| Compound | Space group | System | Functional | Remark | Result | experiment |
|---|---|---|---|---|---|---|
| orthorhombic PbHg₄S₅ | Imm2, no. 44 | -2% (100) biaxial strain | LDA | - | atomic volume 25.0 Å3/atom | - |
| rhombohedral Mg₄MnO₅ | R-3m, no. 166 | under uniaxial strain of -0.8% in the [0001] direction | rigid-ion Morse (force field) | - | E(ε) − E(0) 0.490 meV/atom; uniaxial tensile stress (negative in compression) -1.972 GPa | - |
| hexagonal NbCu | P6₃/mmc, no. 194 | - | PBEsol | - | mean magnitude of the group velocity on the Fermi surface 2.843 10⁵ m/s | - |
| wurtzite BN | - | under uniaxial strain of +3% in the [11-20] direction | PBEsol | - | calculated minimum direct band gap 7.752 eV | BN (hexagonal (h-BN), P63/mmc): smallest direct gap = 6.4 eV (film, 300 K, photocurrent spectroscopy) |
| D03 Fe₃Al | - | same cell size and shape as Fe₃Ga | PBE | - | mean distance to the closest neighbouring atom 2.493 Å; avg. NN distance at the Al site (8 neighbors) 2.493 Å | - |
| trigonal Si₃Ge₂Sn | P3m1, no. 156 | +0.5% (0001) biaxial strain | PET-MAD-S 1.6 (machine-learned potential) | - | lowest optical-branch frequency at the BZ center (negative for an imaginary mode) 57.95 cm^-1 | - |
| orthorhombic ordered Zr₀.₅Ti₀.₅Si | Pmmm, no. 47 | - | PBE | - | density of states N(E) averaged over approximately EF ± 0.2 eV 0.520 states/eV per atom; mean magnitude of the group velocity on the Fermi surface 4.416 10⁵ m/s | - |
| orthorhombic Gd₄Ir₃Ge₈ | Pmm2, no. 25 | - | PBE+U | - | highest spin moment of any atom 6.930 μB | - |
| orthorhombic Ca₃In₂P₄ | Pnnm, no. 58 | - | SevenNet-0 (machine-learned potential) | - | ΔHf -0.83 eV atom⁻¹ | - |
| hexagonal InGaO₃ | P6₃/mmc, no. 194 | - | PBE | - | a 3.369 Å; lattice parameter c 12.22 Å; crystallographic density Dx 6.429 g/cm3; mean distance to the closest neighbouring atom 2.017 Å | a = 3.31, c = 12.039 Å (database record of J. Inorg. Nucl. Chem. 30) |
| orthorhombic Fe₂Mn₃Ni₃ | Pmmm, no. 47 | - | PET-OMat-S (machine-learned potential) | - | atomic volume 11.3 Å3/atom | - |
| rhombohedral ordered Ge₀.₅Si₂.₅N₄ | R-3m, no. 166 | - | r2SCAN | - | ΔHf -0.91 eV atom⁻¹ | - |
| monoclinic LaNbO₄ | P2/c, no. 13 | - | PBE | - | avg. NN distance at the La site (8 neighbors) 2.519 Å | - |
| rhombohedral ordered In₀.₄Al₀.₆As | R3m, no. 160 | +1% (0001) biaxial strain | LDA | - | atomic volume 24.7 Å3/atom | - |
| cubic Mn₄Al₁₃P₄ | F-43m, no. 216 | - | PBE | - | total magnetic moment per atom 0.24 Bohr magnetons per atom | - |
| rhombohedral VTiCN | R3m, no. 160 | under uniaxial strain of -2% in the [1-100] direction | PET-OMat-S (machine-learned potential) | - | E(ε) − E(0) 4.498 meV/atom; uniaxial tensile stress (negative in compression) -7.781 GPa | - |
| monoclinic RuNiGe₂ | P2₁, no. 4 | +1.5% (010) biaxial strain | AM05 | - | calculated bandgap energy 0.00 eV | - |
| monoclinic BaSrTi₂O₆ | Pm, no. 6 | - | PBEsol+U | doubtful | atomic volume 12.4 Å3/atom | - |
| tetragonal ZrMoN₂ | P4/mmm, no. 123 | - | PET-OMat-S (machine-learned potential) | - | incompressibility 271 GPa | - |
| orthorhombic IrCuGe₂ | Pnnm, no. 58 | - | RPBE | - | density of states N(E) averaged over approximately EF ± 0.2 eV 0.394 states/eV per atom | - |
| Pb5OS4 | I4/mmm | - | MACE-MPA-0 (machine-learned potential) | - | elastic stiffness c44 11.91 GPa | - |
| NaCl-type SnS | - | - | PBEsol | - | G_VRH 34.66 GPa; isotropic Young's modulus in the Voigt–Reuss–Hill (VRH) scheme 87.62 GPa; elastic stiffness c11 158.0 GPa; elastic stiffness c12 13.86 GPa; elastic stiffness c44 20.21 GPa; VRH Poisson's ratio 0.264 | SnS (Pnma): shear modulus = 14.5 GPa (ultrasonic pulse echo), Young's modulus = 39.6 GPa (ultrasonic pulse echo), Poisson's ratio = 0.251 (polycrystal, 97% dense, ultrasonic longitudinal and transverse speeds) |
| In3PSb2 | I-4m2 | +1.5% biaxial strain in the (001) plane | PBE+D3(BJ) | - | atomic volume 32.4 Å3/atom | - |
| Pb2ZrTiO6 | Amm2 | +2% uniaxial strain along [100] | PBEsol | - | maximum first-shell Pb–neighbour separation r_max 3.001 Å; avg. transverse strain εT -0.743 % | - |
| MgZn2O3 | P3m1 | +1.5% biaxial strain in the (0001) plane | PBE0@PBE | - | calculated minimum direct band gap 3.605 eV | MgZn2O3 (alloy, P63mc): band gap = 3.99 eV (film, optical transmission) |
| CsCl-type AlSb | - | - | LDA | doubtful | mean magnitude of the group velocity on the Fermi surface 13.20 10⁵ m/s | - |
| FeB-type TiSi | Pnma | -3.6% uniaxial strain along [010] | PW91 | - | density of states N(E) averaged over approximately EF ± 0.2 eV 0.358 states/eV per atom | - |
| Mg5ZnS6 | Cmmm | - | HSE06@PBE | - | calculated bandgap energy 2.28 eV | - |
| orthorhombic Sr₂HfZrO₆ | Pmm2, no. 25 | - | HSE06@PBE | - | calculated minimum direct band gap 5.751 eV | - |
| hexagonal CrWN₂ | P-6m2, no. 187 | -1.5% equibiaxial strain in (0001), other strain components zero | PBE | - | total magnetic moment per atom 0.00 Bohr magnetons per atom | - |
| orthorhombic InAl₂N₃ | Cmc2₁, no. 36 | -2% (001) biaxial strain | GLLB-SC | - | me* 0.29 mₑ | - |
| beta-FeB | Pnma | - | LDA | - | density of states N(E) averaged over approximately EF ± 0.2 eV 0.823 states/eV per atom; DOS spin polarization near EF -76.81 %; highest spin moment of any atom 1.145 μB | ordered moment = 1.1 μB (for Fe, 4 K, magnetisation) |